Computed values

MS0 gives Ba incorporated on the Y sublattice (Ba_{Y}) in YGaAl₆N₈ (space group P4̄2m) (site fraction 1/4) a net spin moment of the cell of 1 μB and a largest spin moment on one atom of 0.141 μB.
DFT (PBEsol) predicts that Y₆P₅As (space group C2/m) has a density of states within about 0.4 eV of the Fermi level of 0.133 states/eV per atom, a shear modulus (Hill average) of 60.43 GPa, a Young's modulus (Hill average) of 148.2 GPa, a Poisson's ratio (Hill average) of 0.226, a longitudinal speed of sound in a polycrystal of 6.000 km/s and a transverse speed of sound in a polycrystal of 3.570 km/s.
r2SCAN meta-GGA predicts that a neutral As vacancy in In2AlPAs2 (space group P-3m1) (24-atom cell) has a mean outward shift of the defect site's first shell of neighbours of 0.146 Å and a largest shift of a host atom of 0.231 Å.
r2SCAN meta-GGA predicts that a neutral F vacancy (V_{F}) in Rb₂ReFCl₅ (space group I4mm) (supercell of 36 atoms) has a mean outward shift of the defect site's first shell of neighbours of -0.063 Å and a largest shift of a host atom of 0.160 Å.
HSE06 hybrid DFT predicts that WMn₂Ga (space group Fm3̄m) (remark: doubtful: the run may have ended in a false, metastable or unconverged electronic or spin state) has a density of states within about 0.2 eV of the Fermi level of 0.392 states/eV per atom, a spin polarisation near the Fermi level of -99.92 % and a largest spin moment on one atom of 0.875 μB.
Measurements on undoped Cu2ZnSiTe4 (tetragonal, I-42m) find a band gap of 1.47 eV. HSE06 hybrid DFT gives S incorporated on the Te sublattice (S_{Te}) in stannite-type Cu₂ZnSiTe₄ (site fraction 1/16) a computed widest gap near the Fermi level of 1.118 eV and a computed gap between filled and empty levels of 1.118 eV.
PBEsol+SOC predicts that Ni incorporated on the W sublattice (Ni_{W}) in 2H-WSe₂ (space group P6₃/mmc) (site fraction 1/18) (remark: doubtful: the moment doesn't fit the electron count, so bands are partly filled on this k-mesh) has a net spin moment of the cell of 3.008 μB, a largest spin moment on one atom of 0.820 μB and a largest orbital moment on one atom, in size of 0.013 μB.
Experiment gives bulk Cu2GeSe3 (Imm2) a band gap of 0.78 eV. PBEsol+D3(BJ) predicts that Cu₂GeSe₃ (100) (space group Cmc2₁) (d_slab = 11.7 Å) has a computed smallest direct gap of 0.515 eV.
r2SCAN meta-GGA gives HfZrNi₃ (space group Cmc2₁) a density of states within about 0.4 eV of the Fermi level of 0.910 states/eV per atom and an energy of mixing from Zr2Ni3 and Hf2Ni3 in the Cmce structure of 1.094 meV/atom.
BEEF-vdW gives a (100) film of V4N3 (about 8 Å thick, with Nb for the outermost V) a work function of 4.09 eV.
r2SCAN meta-GGA gives a neutral Bi-on-Te antisite (site 2 of 2) in Sc8Bi3AsTe4 (space group R-3m) (32-atom cell, from the pure elements) a formation energy of 0.92 eV.
DFT (PBEsol) predicts that delta-Al₃Ni₂ (112̄0) (d_slab = 4.0 Å) has a computed band gap of 0.00 eV.
DFT-LDA gives Y₂₅Sb₅Se₁₈Cl₂ (space group P1) (distant pair) a density of states within about 0.4 eV of the Fermi level of 0.500 states/eV per atom.
DFT (PBEsol) predicts that Nb₅Pt₄Cu (110) (space group P4/mmm) (d_slab = 7.9 Å) has a work function of 4.50 eV.
HSE06 hybrid DFT predicts that Sc₃NiGa₃Ge₂ (101̄0) (space group P6̄2m) (d_slab = 22.9 Å) (remark: doubtful: it includes the strain energy of another functional's geometry) has a surface energy of 1.01 J/m2.
DFT (PBEsol) gives Pb incorporated on the As sublattice (Pb_{As}) in a sheet of AsP (site fraction 1/16) (remark: doubtful: a missing or small moment may come from starting with too little spin, or none) a work function of 5.35 eV.
r2SCAN meta-GGA gives a neutral K vacancy (V_{K}) in KTaO₃ (space group Cmmm) (supercell of 30 atoms) a mean outward shift of the defect site's first shell of neighbours of -0.023 Å and a largest shift of a host atom of 0.640 Å.
SCAN+rVV10 predicts that Ba₄SrCaO₆ (space group C2/m) has a formation energy of -2.94 eV/atom.
r2SCAN+D3(BJ) predicts that a neutral Se vacancy (V_{Se}) (site 2 of 5) in ordered In₀.₈₇₅Ga₀.₁₂₅Se₀.₆₂₅S₀.₃₇₅ (space group P3m1) (supercell of 48 atoms) has a mean outward shift of the defect site's first shell of neighbours of -0.378 Å and a largest shift of a host atom of 0.380 Å.
PET-OMat-S (machine-learned potential) gives Y incorporated on the Hf sublattice (Y_{Hf}) (6-fold site) in Hf₃Ni₄Si₄ (space group Immm) (site fraction 1/9) a substitution energy of -0.14 eV.
DFT (PBEsol) gives a neutral La vacancy (V_{La}) in LaCo₂B₂ (space group I4/mmm) (supercell of 25 atoms) a density of states within about 0.4 eV of the Fermi level of 0.422 states/eV per atom.
HSE06 hybrid DFT gives the (010) surface of Y3FeAg (space group P21/m) (7.6 Å film) a computed band gap of 0.00 eV.
r2SCAN meta-GGA predicts that Y₂Pt₃PdCd₂ (space group Cm) has a lattice constant a of 7.918 Å, a lattice constant b of 4.585 Å, a lattice constant c of 8.829 Å, a density of 11.34 g/cm³, a mean distance to the nearest neighbour of 2.812 Å and a mean distance from Pd to its 11 nearest neighbours of 2.937 Å.
HSE06 hybrid DFT predicts that Ir incorporated on the Nb sublattice (Ir_{Nb}) in a sheet of PdNb₂Te₆ (site fraction 1/6) (remark: doubtful: it includes the strain energy of another functional's geometry) has a substitution energy of 1.58 eV.
DFT (PBEsol) gives Hg3Mg6Se4S2Te3 (space group Cm) a volume of 28.1 Å³/atom.
HSE06 hybrid DFT predicts that a neutral Cl vacancy (V_{Cl}) in Ba₂NiTe₄O₁₀Cl₂ (space group P1̄) (supercell of 38 atoms) has a largest shift of a host atom of 0.322 Å.
DFT (PBEsol) gives RhNbO₄ (010) (space group P2/c) (d_slab = 11.4 Å) an ionization potential of 6.33 eV.
LDA+U gives PuI₃ (space group Cmcm) a magnetic moment of 1.25 μB/atom.
HSE06+D3(BJ) gives Cu incorporated on the Mo sublattice (Cu_{Mo}) in ZrMo₂O₈ (space group P3̄m1) (Cu doping level: 16.7%) a computed gap between filled and empty levels of 1.692 eV, a net spin moment of the cell of 5 μB and a largest spin moment on one atom of 1.329 μB.
r2SCAN meta-GGA predicts that CaCo₄Sn₆ (001) (space group I4̄2m) (d_slab = 4.6 Å) (remark: doubtful) has a density of states within about 0.2 eV of the Fermi level of 1.050 states/eV per atom.
r2SCAN+rVV10 gives Pt₂Ni₃ (space group I4/mmm) (remark: doubtful: it includes the strain energy of another functional's geometry) a formation energy of -0.02 eV/atom.
DFT-LDA gives IrB (010) (space group Pnma) (d_slab = 7.6 Å) a density of states within about 0.2 eV of the Fermi level of 0.247 states/eV per atom.